compound  space group  system  theory  remark  result  measured
scandium indium aluminum nitride (Sc2InAlN4)  P4mm, tetragonal  -  DFT-PBEsol  -  heat of formation -1.24 eV atom⁻¹  -
calcium vanadium oxide (CaVO3)  Cmcm, orthorhombic  -  MVS  -  maximum spin magnetic moment on a single atom 1.017 μB  -
BrCs2I3Sn  I4mm, tetragonal  -  DFT (LDA)  doubtful  lowest zone-center optical phonon frequency (negative if imaginary) -25.26 1/cm  -
NaCl-type gallium(II) telluride  -  +2.25% biaxial strain parallel to (001)  DFT-HSE06  -  mean atomic volume 25.7 A^3/atom  unstrained GaTe (C2/m): volume = 29.94 Å³/atom (diffraction)
strontium copper oxide (Sr3Cu2O5)  Immm, orthorhombic  -  DFT-r2SCAN  -  mean atomic volume 13.9 A^3/atom  -
As8MgSi4Zn3  P1, triclinic  -  PET-MAD-S 1.6 (machine-learned potential)  -  mean atomic volume 22.1 A^3/atom  -
ordered InP0.2As0.8  I-4m2, tetragonal  +2.4% biaxial strain parallel to (001)  SOGGA11  -  lowest zone-center optical phonon frequency (negative if imaginary) 19.47 1/cm  -
scandium aluminate  R3c, rhombohedral  -  SG4  -  average electron effective mass 2.72 mₑ  -
Co-Pt-Ni compound CoPt4Ni  P4/mmm, tetragonal  -  EAM (force field)  -  mean atomic volume 13.5 A^3/atom  -
2H-CuO2Sc  -  -2% axial strain in the [1-100] direction  DFT-r2SCAN  -  strain energy per atom 3.001 meV atom⁻¹; axial stress under uniaxial loading (tensile positive) -3.780 GPa  -
YZnP  P-6m2  -  RPA@r2SCAN  doubtful: it includes the strain energy of another functional's geometry  heat of formation -0.88 eV atom⁻¹  -
magnesium zinc selenide (MgZn6Se7)  R3m, rhombohedral  -  DFT-PBEsol  -  mean atomic volume 22.9 A^3/atom  -
ordered TaW0.5Mo0.5  Fm-3m, cubic  -  DFT-HSE06  -  lowest zone-center optical phonon frequency (negative if imaginary) 173.5 1/cm  -
InSbS4  I-4  -  DFT-PBEsol  -  mean atomic volume 27.2 A^3/atom  -
AuClSe  P-1, triclinic  -  r2SCAN+rVV10  -  heat of formation -0.28 eV atom⁻¹  -
calcium magnesium tin germanide (Ca4Mg4Sn3Ge)  I4mm, tetragonal  -  DFT-r2SCAN  -  density 3.578 g/cm^3; mean NN distance 2.982 Å; unit-cell parameter a 6.466 Å; c 15.24 Å; average bond length from Sn to its 9 closest atoms 3.145 Å; average bond length from Ge to its 9 closest atoms 3.093 Å  -
As2BaMn2O  P4/mmm, tetragonal  -  SevenNet-l3i5 (machine-learned potential)  -  modulus of rigidity (Hill average) 24.20 GPa; polycrystalline Young's modulus (Hill) 63.99 GPa; Hill-averaged Poisson ratio 0.322; aggregate compressional wave velocity V_P 4.033 km s⁻¹; polycrystalline transverse sound velocity 2.067 km s⁻¹; θ_D^el 253.2 K  -
chalcopyrite cadmium tin arsenide  -  +2% axial strain in the [110] direction  DFT-r2SCAN  -  lowest zone-center optical phonon frequency (negative if imaginary) 45.03 1/cm  -
strontium hafnium telluride (Sr2HfTe4)  Pbam, orthorhombic  -  SevenNet-l3i5+D3(BJ) (machine-learned potential)  -  lowest zone-center optical phonon frequency (negative if imaginary) 17.41 1/cm  -
Pt-Rh-Ga compound PtRh2Ga  Cmmm, orthorhombic  -  r2SCAN+SOC  -  heat of formation -0.37 eV atom⁻¹  -
CaC2  P42/mnm  -  vdW-DF3-opt1  without LO-TO splitting  ω_max(Γ) 1918 1/cm  CaC2 (I4/mmm): highest zone-centre phonon = 1858 cm⁻¹ (Raman)
Au-Ag-Sn compound Au4AgSn3  Pmm2, orthorhombic  -  DFT-r2SCAN  -  unit-cell parameter a 4.318 Å; b 5.656 Å; c 7.277 Å; density 11.70 g/cm^3; mean NN distance 2.812 Å; distance from silver to the closest atom in its first coordination shell 2.828 Å  -
As4BaGe4Sr  P2/m, monoclinic  -  vdW-DF3-opt1  -  mean atomic volume 24.5 A^3/atom  -
Ag-Cu compound AgCu3  Pmmm, orthorhombic  -  PET-OMAD-S (machine-learned potential)  -  modulus of rigidity (Hill average) 37.49 GPa; polycrystalline Young's modulus (Hill) 103.4 GPa; Hill-averaged Poisson ratio 0.379; aggregate compressional wave velocity V_P 4.445 km s⁻¹; polycrystalline transverse sound velocity 1.961 km s⁻¹; θ_D^el 282.4 K  -